When ZnPbSe₂ (P6₃mc, #186) is calculated with DFT (LDA), the average volume per atom is 26.4 Å³ per atom.
We ran DFT (PBEsol) on AlGa₂Sb₃ (I4̄m2, #119) and found that its average volume per atom is 29.2 Å³ per atom.
When ordered Ge₀.₅Si₀.₅O₂ (P321, #150) ((0001) biaxial strain, ε = -1%) is calculated with DFT (PBEsol), the average volume per atom is 16.5 Å³ per atom.
When cubic SbNa₃ is calculated with DFT (r2SCAN), the average volume per atom is 25.7 Å³ per atom. In experiments on SbNa3 (P63/mmc), the volume is 29.48 Å³/atom (diffraction).